Simulation summary

Within rev-vdW-DF2, Lu [P6_3/mmc] is found to have a spin magnetic moment μ_S on the lutetium atom of 0.00 Bohr magnetons. Within GGA-PBE, C15 LuFe2 [Fd-3m] is found to have a spin magnetic moment μ_S on the lutetium atom of 0.26 Bohr magnetons and a spin magnetic moment μ_S on the iron atom of 1.82 Bohr magnetons. In the lab, it shows an ordered moment of 1.7 μB (for Fe, by neutron diffraction).